Calculated properties

BaCu2S2 in I4/mmm, +1% uniaxial strain along [100]; RPBE; energy relative to the unstrained cell: 0.557 meV/atom; uniaxial stress, positive in tension: 0.961 GPa
WVSe2Te2, sheet, +3% uniaxial strain along a shortest lattice vector; PET-MAD-S 1.6 (machine-learned potential); energy relative to the unstrained cell: 6.004 meV/atom; uniaxial stress, positive in tension: 1.818 N/m
alpha-germanium monoselenide in Pnma, -1.5% uniaxial strain along [001]; LDA (remark: doubtful: it relaxed to a cell whose proportions differ from the given one's by over 8%); calculated smallest direct gap: 0.669 eV [experimental value: unstrained GeSe (Pnma): smallest direct gap 1.15 eV (single crystal, room-temperature absorption)]
Cd2Zn2S3Se in P3m1, +3% biaxial strain in the (0001) plane, other dimensions held; PBEsol; energy relative to the unstrained cell: 15.31 meV/atom; mean in-plane stress, positive in tension: 3.639 GPa
Cs3TaO8 in I-42m, -1.5% biaxial strain in the (110) plane; LDA; volume: 17 Å³ per atom
aluminium oxychloride in Pmmn; PBE+D3(BJ); lattice constant a: 3.149 Å; lattice constant b: 3.635 Å; lattice constant c: 7.825 Å; density: 2.908 g/cm³; mean distance to the nearest neighbour: 2.013 Å [experimental value: a = 3.61, b = 3.62, c = 7.67 Å (diffraction, on the paper's own axes), density 2.6 g/cm³ (powder, X-ray density, X-ray diffraction)]
sodium yttrium bromide in Fm-3m; r2SCAN; lattice constant a: 11.13 Å; density: 3.070 g/cm³; mean distance to the nearest neighbour: 2.998 Å; shortest distance from Y to its first shell of neighbours: 2.758 Å; longest distance from Y to its first shell of neighbours: 2.758 Å
La3Co2 in R-3; BLYP; density of states within about 0.4 eV of the Fermi level: 1.231 states/eV per atom
barium manganese fluoride in Cmc21, no spin; PBEsol; calculated band gap: 0.0 eV
Ba2YTaF12 in C222; PBE0@PBE; calculated smallest direct gap: 8.127 eV
TaVSe5 in Pm, -1% biaxial strain in the (001) plane; HSE03; calculated band gap: 0.6 eV
AlGaCdS4, two-dimensional (2D) nanosheet; HSE06; calculated band gap: 0.0 eV
Bi2Te3, sheet; LAK; calculated band gap: 1.3 eV
TiTa in Cmmm; PET-OMAD-S (machine-learned potential); lowest optical phonon at the zone centre (negative if imaginary): 14.98 cm⁻¹
GeZrO3 in Amm2; PBE; volume: 15 Å³ per atom
LuIn2Ga in P4/mmm; RPBE; calculated band gap: 0.0 eV
Cs2CuF6 in Fm-3m, -4.5% biaxial strain in the (001) plane; PW91; net magnetic moment: 0.1 μB per atom
luzonite-type In3GaAs4 in P-43m; AM05; calculated band gap: 0.0 eV [experimental value: In0.75Ga0.25As (alloy, F-43m): band gap 0.57 eV (12 K, band-to-band photoluminescence peak)]
In6GaP5As2 in I4mm, +2.4% biaxial strain in the (001) plane; r2SCAN; strain normal to the (001) plane: -3.457 %
In5P4Sb in I-4m2, +1% uniaxial strain along [100]; GFN1-xTB (tight binding); volume: 28 Å³ per atom
ilmenite NaSbO3 in R-3, +1% biaxial strain in the (0001) plane, other dimensions held; HSE06; calculated band gap: 4.3 eV [experimental value: unstrained NaSbO3 (ilmenite, R-3): band gap 3.6 eV]
WMo3S4Te4 in P3m1, -0.75% uniaxial strain along [11-20]; rev-vdW-DF2; energy relative to the unstrained cell: 0.702 meV/atom; uniaxial stress, positive in tension: -1.273 GPa
manganese(II) titanate in R3c; PBEsol; lattice constant a: 5.103 Å; lattice constant c: 13.83 Å; density: 4.819 g/cm³; mean distance to the nearest neighbour: 1.913 Å [experimental value: a = 5.205, c = 13.699 Å (II, 298 K), density 4.68 g/cm³ (LiNbO3 structure (MnTiO3-II))]
titanium monosilicide in Cmmm, +3% biaxial strain in the (001) plane, other dimensions held; PBEsol; density of states within about 0.2 eV of the Fermi level: 0.590 states/eV per atom; energy relative to the unstrained cell: 22.84 meV/atom; mean in-plane stress, positive in tension: 7.833 GPa